With the study of adsorption in HSE06+D4 (starting from r²SCAN's structures), we obtain for a (001)-oriented tetragonal AuCu surface in I4_1/amd an E_ads(O) from HSE06+D4 of 1.95 eV, an OH adsorption energy (HSE06+D4) of 0.47 eV and a ΔΔE_ads(O − OH) with the D4-corrected HSE06 hybrid functional of 1.47 eV. Calculations on a (001)-oriented tetragonal Hf2PdTe2 surface in I4/mmm (slab: large) with RPBE yield a RPBE adsorption energy of H of -0.03 eV, an E_ads of OOH (RPBE) of 4.21 eV and an energy of adsorption of H minus that of OOH using the Hammer–Hansen–Nørskov revised PBE (RPBE) functional of -4.25 eV. Calculations on orthorhombic ScMgCsSe2S in Cmcm with hybrid DFT (HSE06) yield a calculated smallest direct band-gap energy E_g,dir of 3.07 eV and a calculated fundamental gap including spin–orbit effects of 2.82 eV. Calculations on orthorhombic VP2O7 in I2_12_12_1 with DFT (r2SCAN) yield a volume of 12.8 Å^3/atom. Experiment gives VP2O7 (P21) a volume of 12.38 Å³/atom (diffraction). Calculations on monoclinic Ti10Sr12GeSiO36 in P2/m with DFT (r2SCAN) yield a heat of formation of -3.34 eV atom⁻¹. With DFT (r2SCAN), we obtain for interstitial He in Lu2IrO6 in P42/mnm a single-atom helium binding energy in the host of -0.86 eV, a relaxation volume of one He interstitial of -8.9 Å^3 and a M_tot(host cell + one He atom) − M_tot(host cell) of 0.00 μ_B. Calculations on orthorhombic GeSi2O6 in Pnma with r²SCAN+rVV10 yield a splitting between the lowest and next conduction bands at the conduction band minimum of 0.14 eV, a minimum VB1–VB2 splitting over states near the VBM of 0.00 eV, an effective hole mass m_h* along the direction of smallest mass of 1.24 m_e, a highest hole effective mass in any crystal direction of 3.92 m_e, a depth of the highest opposite-spin valence state below the valence band maximum of 0.00 eV and an energy separation to the next band at the valence band maximum of 0.06 eV. Calculations on AgBi8Sc7(BO3)16 in P-1 with r²SCANh (remark: with spin-orbit coupling) yield a signed distance to the hull of all other phases (positive above) of 21 meV per atom. Calculations on tetragonal Ag2WS4 (silver tungsten sulfide) in I-42m with HSE06+D3 yield a magnetic moment of 0.00 μB/atom. Calculations on monoclinic AlCsTe2 in C2/c with G0W0 from r²SCAN yield a calculated minimum direct gap minus fundamental gap from G0W0, excluding exciton binding of 0.29 eV. Calculations on hexagonal CaSe (calcium selenide) in P6_3/mmc with hybrid DFT (HSE06) yield a calculated smallest direct band-gap energy E_g,dir of 4.02 eV and a calculated fundamental gap including spin–orbit effects of 2.94 eV. In experiments on CaSe (Fm-3m), the smallest direct gap is 4.9 eV (at an unstated temperature). In experiments on CaSe (phase not stated), the band gap is 3.85 eV (2 K, indirect, X-Γ). With DFT (r2SCAN), we obtain for tetragonal Mo4W9Sc6Li2Na in P4/mmm (remark: the magnetic order is undecided) a maximum local magnetic moment of 0.47 μ_B, a magnetic polarization J of 0.08 T, a modulus of the electron spin polarization P(E_F) of 16 % and an energy gain of the FM state over the most stable alternative spin configuration of 0.0 meV per magnetic atom. With DFT (r2SCAN), we obtain for a (011)-oriented orthorhombic Co3GeAs2 surface in Pnma a r2SCAN-calculated energy of nondissociative adsorption of H2 of -0.30 eV. With DFT (r2SCAN), we obtain for Cu5Hg4Si in Cmmm a calculated energy band gap of 0.00 eV. Calculations on monoclinic HfGe2MoTe3O2F16 in C2 with DD-r²SCANH with spin-orbit coupling yield a calculated energy band gap of 3.72 eV. Calculations on orthorhombic NbScSi in Pnma with DFT-PBEsol yield a heat of formation of -0.64 eV atom⁻¹.